{"compound": "orthorhombic InB5P6", "space_group": "#38", "method": "GFN1-xTB (tight binding)", "average volume per atom [A^3/atom]": 17.6}
{"compound": "orthorhombic KNaFeF4 (potassium sodium iron fluoride)", "space_group": "#42", "method": "DFT-LDA", "largest on-site spin moment [μB]": 3.697}
{"compound": "monoclinic Ga4P3As", "space_group": "#8", "system": "+3% uniaxial strain along [010], other dimensions held", "method": "HSE06@PBE", "calculated E_g^dir [eV]": 1.629}
{"compound": "monoclinic Ga3AlAs3Bi", "space_group": "#6", "method": "PET-OMat-S (machine-learned potential)", "remark": "without LO-TO splitting", "highest-frequency Γ mode without LO–TO splitting [1/cm]": 334}
{"compound": "monoclinic TiGeO4", "space_group": "#14", "system": "-3% uniaxial strain along [100]", "method": "DFT (PBEsol)", "remark": "doubtful", "static dielectric constant ε_0": 137.4}
{"compound": "WMoSeS2Te", "system": "2D slab, +1.6% uniaxial strain along a shortest lattice vector", "method": "DFT (PBEsol)", "resulting in-plane strain in the transverse direction [%]": -0.319}
{"compound": "tetragonal CoNiSi2 (cobalt nickel silicide)", "space_group": "#99", "system": "on the lattice of PtNiSi2", "method": "DFT (PBE)", "density of states within about 0.2 eV of the Fermi energy [states/eV per atom]": 0.547, "average Fermi velocity [10⁵ m/s]": 3.071}
{"compound": "hexagonal nickel(II) telluride", "method": "DFT (PBEsol)", "density of states within about 0.2 eV of the Fermi energy [states/eV per atom]": 0.597, "average Fermi velocity [10⁵ m/s]": 4.909}
{"compound": "cubic cesium magnesium fluoride", "space_group": "#221", "system": "+1.5% uniaxial strain along [111]", "method": "WC", "calculated band gap E_g [eV]": 6.80}
{"compound": "HfTaC2", "space_group": "Pm", "system": "+4.5% shear strain between [001] and [010]", "method": "r2SCAN meta-GGA", "density of states within about 0.4 eV of the Fermi energy [states/eV per atom]": 0.235, "strain energy [meV per atom]": 17.77, "shear stress [GPa]": 10.77}
{"compound": "rhombohedral rubidium hexafluoroantimonate", "space_group": "#148", "method": "PBE0@PBE", "calculated band gap E_g [eV]": 8.27}
{"compound": "trigonal copper gallium oxide", "space_group": "#156", "method": "DFT (PBE)", "average volume per atom [A^3/atom]": 12.6, "expt.": "CuGaO2 (R-3m): volume 11.32 Å³/atom (diffraction)"}
{"compound": "hexagonal Ge3Si", "space_group": "#186", "method": "Tersoff (force field)", "remark": "without LO-TO splitting", "highest-frequency Γ mode without LO–TO splitting [1/cm]": 427}
{"compound": "tetragonal RuCoNi2Si8 (ruthenium cobalt nickel silicide)", "space_group": "#99", "system": "-4.5% biaxial strain in the (100) plane, other dimensions held", "method": "DFT (PBEsol)", "density of states within about 0.4 eV of the Fermi energy [states/eV per atom]": 0.254, "strain energy [meV per atom]": 79.15, "mean in-plane stress σ_∥ (positive = tensile) [GPa]": -23.59}
{"compound": "rhombohedral GaAlSe3 (gallium aluminum selenide)", "space_group": "#148", "method": "DFT (PBEsol)", "remark": "without LO-TO splitting", "highest-frequency Γ mode without LO–TO splitting [1/cm]": 312}
{"compound": "tetragonal CaNi2Si2 (calcium nickel silicide)", "space_group": "#139", "system": "at 6 GPa", "method": "DFT-LDA", "density of states within about 0.2 eV of the Fermi energy [states/eV per atom]": 0.561}
{"compound": "monoclinic HfTi5C3N3", "space_group": "#6", "system": "+3% shear strain between [001] and [010]", "method": "PW91", "density of states within about 0.4 eV of the Fermi energy [states/eV per atom]": 0.323}
{"compound": "NbW5IrPt", "space_group": "Pmm2", "method": "PET-OMat-S (machine-learned potential)", "lowest zone-centre optic mode frequency (negative when imaginary) [1/cm]": 75.14}
{"compound": "monoclinic ZrTi2VO8 (zirconium titanium vanadium oxide)", "space_group": "#8", "method": "DFT (PBE)", "net spin moment [μB per atom]": 0.08}
{"compound": "monoclinic WMo2AlN4 (tungsten molybdenum aluminum nitride)", "space_group": "#8", "method": "DFT-LDA", "density of states within about 0.2 eV of the Fermi energy [states/eV per atom]": 0.367}
{"compound": "cubic Hf3TiO8 (hafnium titanium oxide)", "space_group": "#215", "method": "revPBE", "remark": "doubtful", "orientationally averaged effective hole mass (harmonic average) [m_e]": 2.442}
{"compound": "Mg2SnBr6", "system": "sheet, -0.8% biaxial strain in its plane", "method": "DFT (PBE)", "strain energy [meV per atom]": 0.681, "mean in-plane 2D stress (positive = tensile) [N/m]": -0.293}
{"compound": "PbAl2TiO6", "space_group": "R32", "method": "r2SCAN meta-GGA", "average volume per atom [A^3/atom]": 10.3}
{"compound": "B1 lithium chloride", "system": "+2% biaxial strain in the (111) plane", "method": "DFT (PBEsol)", "remark": "without LO-TO splitting", "highest-frequency Γ mode without LO–TO splitting [1/cm]": 190, "expt.": "LiCl (Fm-3m): highest zone-centre phonon 201 cm⁻¹ (film, far-infrared transmission)"}
{"compound": "tetragonal SrFeSiO2", "space_group": "#123", "method": "PET-OMat-S (machine-learned potential)", "remark": "without LO-TO splitting", "highest-frequency Γ mode without LO–TO splitting [1/cm]": 419}
{"compound": "tetragonal BST50", "space_group": "#123", "system": "+1.5% uniaxial strain along [001]", "method": "DFT (PBEsol)", "average volume per atom [A^3/atom]": 12.3}
{"compound": "monoclinic intermetallic NiCu7", "space_group": "#12", "method": "GFN1-xTB (tight binding)", "lowest zone-centre optic mode frequency (negative when imaginary) [1/cm]": 74.79}
{"compound": "tetragonal Cs2SnZnBr6 (cesium tin zinc bromide)", "space_group": "#87", "method": "PBE+D3", "remark": "doubtful", "orientationally averaged effective hole mass (harmonic average) [m_e]": 0.592}
{"compound": "tetragonal CdZn4O5 (cadmium zinc oxide)", "space_group": "#119", "system": "on the lattice of MgZn4O5", "method": "DFT (PBEsol)", "CBM effective mass [m_e]": 0.07}
{"compound": "monoclinic Zn6STe5", "space_group": "#8", "method": "HSE06@PBE", "calculated band gap E_g [eV]": 1.54}
{"compound": "tetragonal CuSnO2 (copper tin oxide)", "space_group": "#129", "method": "r2SCAN+D3(BJ)", "average volume per atom [A^3/atom]": 14.1}
{"compound": "AgPF4", "space_group": "Cmmm", "method": "DFT (PBEsol)", "formation energy per atom [eV atom⁻¹]": -1.45}